Compound, Symmetry, Case, Functional, Remark, Result, experimental value
aqueous species Cu(NH3)2⁺, -, "linear, S = 0", B3LYP-D4/C-PCM with no outer waters, -, largest harmonic wavenumber 3545 cm^-1, -
CuAl, C2/m, "Ti_Cu, 4i Wyckoff site of Cu, closest atom Al at a distance of 2.38 Å, unit cell with β = 125°", PBEsol + defect scattering theory, not checked against measurements, direction-averaged residual resistivity per atomic percent in the dilute limit 36.8 μΩ cm per at.%, -
La on Zr's site in a stack of orthorhombic Hf0.5Zr0.5O2 between W(001) electrodes, -, "8.1 Å from the electrode's outer plane at interface 2, in the orthorhombic Hf0.5Zr0.5O2, at a site bonded to 7 O, 7.5×10¹³ per cm²", HSE06 hybrid DFT, one site in one model, "stable charge state for EF at the electrode Fermi level -1 e; electron transfer to the electrode from the defect (QTAIM/Bader), number of electrons -0.25; La–O bond length, the shortest bond of the La atom 2.23 Å; charge state of the La atom by Bader charge partitioning 2.20 e", -
glassy HfF4, -, "reaction Hf(CO)2* + 4 F* → Hf vacancy + HfF4(CO)2(g) at a top Hf atom (originally bonded to 6 F), 1.39 nm² surface cell", r2SCAN+rVV10, not checked against measurements; a state may be metastable; one site of one small amorphous model, energy change on desorption of the etch product 3.04 eV, -
Si(100)-(2×1):Cl with one Cl per dimer atom, -, "etch step (*Si)2(*SiCl)SiCl + H2O(g) + H2O(g) → (*Si)2(*SiCl)Si(OH) + HCl(g) + H2O(g) (H2O replacing Cl, with a second H2O as the proton's relay), 1.18 nm² surface cell", HSE06-D3(BJ)//r2SCAN+rVV10, "its k-points omit Γ, so the gap may be too wide", "computed electronic gap of the starting thin slab model, counting surface states 1.95 eV; HOMO level of the slab before the etch step (E_vac = 0) -6.55 eV; pre-reaction lowest unoccupied energy level of the slab with respect to vacuum -4.60 eV; computed E_LUMO − E_HOMO of the reacted thin slab (surface states counted, any gas product removed) 1.95 eV; vacuum-aligned highest occupied level of the product slab, free of gaseous products -6.42 eV; lowest unoccupied energy level of the slab relative to vacuum after the reaction step and removal of any gaseous product -4.47 eV", -
gaseous SiMe(OSiH3), -, name: methyl(siloxo)silicon, binary-encounter-Bethe (BEB) theory on Hartree-Fock orbitals with an ωB97M-V threshold, not checked against measurements, total EI cross section (10 eV) 0.406 Å²; total EI cross section (12 eV) 0.904 Å²; total EI cross section (15 eV) 1.97 Å²; total EI cross section (20 eV) 4.61 Å²; total EI cross section (30 eV) 8.34 Å²; total EI cross section (50 eV) 11.1 Å², -
the gas-phase dissociative electron attachment e⁻ + HfCl2(OiPr) → HfCl(OiPr)⁻ + Cl, -, -, ωB97M-V//ωB97X-D3(BJ), not checked against measurements, 0 K thermochemical limit for the reaction 4.36 eV, -
"amorphous mixed oxide of indium, gallium and zinc in the atomic proportions 3:1:1", -, "O atom (bonded to 3 In and 1 Zn; 3.08 Å from the defect) at an O vacancy holding two H (charge 0; as two H on metals; the missing O was bonded to 1 In and 3 Zn; nearest metals Zn at 1.9 Å, Zn at 2.1 Å, In at 2.1 Å, Zn at 2.8 Å and Zn at 3.3 Å)", LAK on r2SCAN geometries, such values missed their lab check; a learned potential made the glass, ¹⁷O C_Q -2.17 MHz, -
"single Ru adatom at the triangular-microfacet B-type step edge of Ru(0001), Zn-substituted at every third edge site", -, -, GGA-PBEsol, functionals disagree on its spin; the added element's arrangement is assumed, distance to the nearest Ru atom at the step's foot 2.47 Å; QTAIM charge at the foot of the step -0.06 e; unsigned Hirshfeld atomic spin moment at the foot of the step 0.00 Bohr magnetons, -
the reaction CH3CC* → CH2CC* + H* on Si-terminated NiSi2(111), -, -, RPBE//rev-vdW-DF2, -, "forward barrier Ea,fwd, referenced to the adsorbed reactant 1.39 eV", -
reaction Ta(N(CH3)2)5(NH2)* → Ta(N(CH3)2)5(NH)* + H* on N-terminated ε-TaN(10-11), -, -, harmonic transition-state theory on r2SCAN+rVV10//rev-vdW-DF2, the same calculation in rev-vdW-DF2 missed its lab check on barriers, "log10 of the forward rate coefficient in s⁻¹ at 200 °C 3.6; log10 of the forward rate coefficient in s⁻¹ at 300 °C 5.1; log10 of the forward rate coefficient in s⁻¹ at 400 °C 6.2; 300 °C reverse rate constant per site at unit coverages, log10(k/s⁻¹) -7.2", -
formation of HCl* and Si* from SiCl* and H* on the Si-terminated PtSi (011) facet (axis convention b < a < c), -, -, harmonic transition-state theory on rev-vdW-DF2, this method missed its lab check on barriers, "lg(kf/s⁻¹) at 200 °C, site-normalised, unit coverages -5.3; lg(kf/s⁻¹) at 300 °C, site-normalised, unit coverages -2.1; lg(kf/s⁻¹) at 400 °C, site-normalised, unit coverages 0.2; 300 °C reverse rate constant per site at unit coverages, log10(k/s⁻¹) 11.0", -
hydrogenated amorphous silicon carbide (SiC:H) with 42% H (modelled as Si40C44H60), -, "reaction Si-C + H2 → Si-H + H-C of one molecule with one Si-C bond, at one 1.94 Å bond picked for a low transition state, with the attacked Si bonded to 3 C and 1 Si, and the leaving C to 1 H and 3 Si at angles of 105°, 111° and 112° to the bond", r2SCAN on r2SCAN+rVV10 geometries, not checked against measurements; the glass is a bond-switching model, pre-reactive complex energy relative to the separated reactants (free molecule and empty glass) 0.83 eV, -
BaAg, Pnma, "structure optimized with r2SCAN, axes chosen so that a > c > b", LAK, -, ρ₀λ product along a (constant mean free path approximation) 35.8 ×10⁻¹⁶ Ω m²; b-axis ρ₀λ figure of merit in the constant-mean-free-path approximation 26.2 ×10⁻¹⁶ Ω m²; ρ₀λ product along c (constant mean free path approximation) 32.5 ×10⁻¹⁶ Ω m²; constant-mean-free-path ρλ (harmonic mean over the three principal axes) 31.0 ×10⁻¹⁶ Ω m², -
α-cristobalite SiO2(101) with 4.9 single silanols per nm², -, "reaction O-MoCl4* + H2 → O-MoHCl3* + HCl (co-reactant's ligand exchange; following O-H* + MoCl5 → O-MoCl4* + HCl; the grafted Mo is bonded to one O of the surface), 1.63 nm² cell", HSE06-D3(BJ)//r2SCAN+rVV10 with a CCSD(T) cluster correction, not checked against measurements, "adsorption energy prior to reaction, negative for binding -0.09 eV; reaction energy ΔE, separated reactants → separated products 0.66 eV; reaction energy from separated reactants to adsorbed products, before desorption 0.39 eV; energy cost of desorbing the gaseous product from the surface 0.27 eV", -
"aqueous conversion of [Ce(NO3)(H2O)8]²⁺ (capped square antiprismatic, doublet, ligand bound by 1 O) to [Ce(NO3)(H2O)6]²⁺ (dodecahedral, doublet, ligand bound by 2 O)", -, "balanced by liquid water; ligand, in any protonation state: nitrate", PBE0-D3(BJ)/SMD//B3LYP-D4 with no outer waters, not checked against measurements, change in standard Gibbs free energy at 25 °C -15.4 kJ mol⁻¹, -
AlH(N(CH3)2)2 on the Al/Sc-terminated Al3Sc(111) surface, -, -, r2SCAN+rVV10//rev-vdW-DF2, the same calculation in rev-vdW-DF2 missed its lab check, "surface binding energy of the adsorbate, Eb (negative if bound) -2.23 eV; formation energy relative to Al(s), CH4(g), NH3(g) and H2(g) 1.99 eV", -
MoPt2Si3, Pmc2_1, lattice constants a < c < b, r2SCAN meta-GGA, -, lattice parameter a 3.485 Å; unit-cell edge length b 9.208 Å; lattice parameter c 5.503 Å, "a = 3.484, b = 9.151, c = 5.482 Å (293 K, diffraction, on the paper's own axes)"
HCOO-covered Ir(211), -, surface cell area 1.09 nm², rev-vdW-DF2, -, work function at an adsorbate density of 4.6 nm⁻² 4.18 eV; average QTAIM (Bader) charge per adsorbate at 4.6 nm⁻² -0.51 e; work function at an adsorbate density of 5.5 nm⁻² 4.04 eV; average QTAIM (Bader) charge per adsorbate at 5.5 nm⁻² -0.51 e; work function at an adsorbate density of 7.3 nm⁻² 4.29 eV; average QTAIM (Bader) charge per adsorbate at 7.3 nm⁻² -0.49 e, -
"thermal ALD of TiSi2 films on a (021)-oriented, Si-terminated C49-TiSi2 substrate (axes a < c < b) by successive exposures to TiI4 and Si3H8", -, "doses: 10 Pa for 2 s then 100 Pa for 10 s, with 5 s purges", a mean-field microkinetic model on r2SCAN+rVV10//rev-vdW-DF2 (worse than guessing on published processes), "this model missed its lab check; some by-products' volatility is assumed; no growth of TiSi2; that may be false, as this functional puts deposition too far uphill; not yet steady", net growth per cycle (GPC) of Si at 100 °C 0.0077 atoms/nm²; net growth per cycle (GPC) of Ti at 100 °C 0.00 atoms/nm², -
monoclinic gallium(III) oxide, -, "Cl_O–N_O center, lowest-energy structure taken separately for each charge", HSE06 hybrid DFT, the pair may not be bound; its two charges lie on unlike sites or axes; not checked against measurements, "(+2/+1) CTL above the VBM 1.32 eV; shift per unit pressure of the (+2/+1) defect level measured from the valence band edge, ET − EV -16 meV/GPa; pressure coefficient of the energy separation from the (+2/+1) level up to the CBM 62 meV/GPa", -
CoCp(CO)2 adsorbed on bare Cu(111), -, 1.14 intact molecules per nm², vdW-DF2, the same calculation in r2SCAN+rVV10 missed its lab check, "adsorption energy, negative when adsorption is favourable -0.51 eV", -
rutile TiO2 with 1 Sr for Ti and 2 interstitial H in 8 formula units, -, "lowest arrangement found, stress-free, space group Cm, the ideal rutile cell's axes a ≤ b, single domain at 0 K and fixed strain", GGA-PBEsol, the same calculation in r2SCAN+rVV10 missed its lab check; the rutile cell is partly reconstructed; functionals disagree on how polar it is; undoped rutile TiO2 comes out much too soft, "effective dielectric constant along the b axis over a ±1 MV/cm field range 42.6; field-induced polarization at 1 MV/cm along the b axis, for the stiffer field polarity 3.57 μC/cm²; energy storage density at 1 MV/cm along b, in the stiffer direction 1.76 J/cm³; induced polarization along b at 1 MV/cm for the field polarity with the larger response 3.80 μC/cm²; energy-storage density W at E = 1 MV/cm (E ∥ b, softer polarity) 1.91 J/cm³", -
"InGaZnO4 (amorphous, low density, 5.53 g/cm³)", -, "O atom (bonded to 2 In and 2 Ga at 1.90 to 2.39 Å), pristine structure from quench run 8", r2SCAN meta-GGA, such values missed their lab check; a learned potential made the glass, ¹⁷O C_Q 1.69 MHz; electric-field-gradient (EFG) asymmetry η 0.57, -